Computed values

Task: estimate the PET-OMat-S (machine-learned potential) result for trigonal Cs1 H6 In1 Li1 Rb1 (P3m1, #156).
Answer: ΔE_f -0.1 eV atom⁻¹

Q: What does r2SCAN+SOC give for orthorhombic Ge1 La2 Pd1 (Amm2, #38)?
A: The ΔE_f is -0.9 eV atom⁻¹.

Task: estimate the mBEEF result for orthorhombic H2 I1 Na1 S1 (Pmma, #51).
Answer: electron effective mass 0.40 m₀

Task: estimate the DFT-LDA result for cubic Hg7 Sn1 (Fm-3m, #225).
Answer: mean density of states in a window of roughly ±0.2 eV centred on E_F 0.323 states/eV per atom

Q: What does r²SCAN give for rhombohedral Mn1 V1 Zr2 (R-3m, #166) (remark: doubtful)?
A: The ΔE_f is 0.0 eV atom⁻¹.

Q: What does vdW-DF-cx give for rhombohedral Al1 Zn1 (R-3m, #166)?
A: The computed bandgap is 0.0 eV.

Task: estimate the GGA-PBEsol result for tetragonal Pd1 Ta2 (I4/mmm, #139).
Answer: computed bandgap 0.0 eV

Q: What does GGA-PBEsol give for tetragonal B2 Ti1 W2 (P4/mbm, #127)?
A: The C33 is 581.8 GPa, the C44 is 238.8 GPa, the Poisson's ratio (Hill) is 0.210, the isotropic aggregate V_P is 6.790 km/s, the polycrystalline shear wave velocity is 4.112 km/s and the Debye temperature from elastic wave velocities is 606.4 K.

Task: estimate the GGA-PBEsol result for CsKIn2Pb2 (P4mm) (+2.25% shear strain between [100] and [001]).
Answer: lowest ω_opt(Γ) (< 0 if imaginary) 29.07 1/cm

Q: What does PET-OMAD-S+D3(BJ) (machine-learned potential) give for rock-salt baria (pressurized to 8 GPa)?
A: The cell volume per atom is 19 Å³/atom.

Q: What does SOGGA give for orthorhombic F4 Ra4 Se1 Te1 (Cmmm, #65)?
A: The electron effective mass is 0.23 m₀.

Q: What does vdW-DF2 give for B2 cobalt monoaluminide (Pm-3m, #221)?
A: The computed bandgap is 0.0 eV.
Measurements on CoAl (Pm-3m) find a band gap of 0 eV (metallic, no gap).

Task: estimate the GGA-PBEsol result for tetragonal Ca1 La2 N1 Sb1 (P4/mmm, #123).
Answer: ΔE_f -1.1 eV atom⁻¹

Q: What does r²SCAN give for MgZn5Te6 (P3m1)?
A: The cell volume per atom is 29 Å³/atom.

Q: What does PET-MAD-S 1.6 (machine-learned potential) give for trigonal Ba1 Ga2 Lu1 Pd2 (P-3m1, #164)?
A: The ΔE_f is -0.8 eV atom⁻¹.

Q: What does GGA-PBEsol give for orthorhombic Mo4 Ta1 Ti1 (Cmmm, #65) (remark: without LO-TO splitting)?
A: The maximum zone-center phonon frequency (no LO-TO splitting) is 266 1/cm.

Q: What does HSE give for VMnRu2 (P4/mmm)?
A: The mean density of states in a window of roughly ±0.2 eV centred on E_F is 0.328 states/eV per atom, the degree of spin polarisation around E_F is 61.57 % and the largest atomic spin magnetic moment is 3.997 μ_B.

Task: estimate the MS-B86bl result for cubic Ga1 Pd2 Zr1 (Fm-3m, #225).
Answer: cell volume per atom 16 Å³/atom

Task: estimate the SevenNet-0 (machine-learned potential) result for monoclinic Ca4 S7 Se1 Sn2 (Pm, #6).
Answer: shear modulus (VRH average) 21.95 GPa, E_VRH 56.72 GPa, largest normal-mode wavenumber at the simulation cell's Brillouin-zone center 269.9 1/cm, ΔE_mix vs. Pbam Ca2SnS4 and Pbam Ca2SnSe4 -4.082 meV atom⁻¹, Poisson's ratio (Hill) 0.292 and isotropic aggregate V_P 4.618 km/s

Task: estimate the r²SCAN result for B19 titanium nickelide.
Answer: density 6.614 g/cm3, mean distance to the closest neighbouring atom 2.522 Å, a-axis lattice constant 4.088 Å, length of lattice vector b 2.852 Å, unit-cell edge length c 4.589 Å and average distance from the Ni site to its 12 nearest neighbors 2.657 Å
When TiNi (phase not stated) is measured, the density is 6.45 g/cm³ (55-Nitinol, near-equiatomic).

Q: What does vdW-DF-cx give for tetragonal Al1 N4 Sc3 (I4/mmm, #139) ((001) plane strained biaxially by +1%)?
A: The strain energy is 2.676 meV atom⁻¹ and the direction-averaged in-plane stress σ_ip (positive for tension) is 4.200 GPa.

Task: estimate the r²SCAN result for rhombohedral molybdenum triboride (R-3m, #166).
Answer: ΔE_f -0.3 eV atom⁻¹

Q: What does LAK give for BaCoSiO6 (P312) (remark: not the ground state)?
A: The magnetization M is 0.3 μB per atom.

Task: estimate the HSE result for tetragonal cadmium aluminum sulfide (P-42m, #111) (constrained to the MgAl2S4 lattice).
Answer: computed min. direct gap 3.781 eV
As measured, unstrained CdAl2S4 (I-4) has a band gap of 3.82 eV (single crystal, 295 K, transmittance and reflectance).